Compound & Space group & Functional & Cell volume per atom [Å^3/atom] & measured \\
\hline
La2CoO4 & I4/mmm & SevenNet-l3i5 (machine-learned potential) & 14 & La2CoO4 (Cmce): volume = 13.50 Å³/atom (diffraction) \\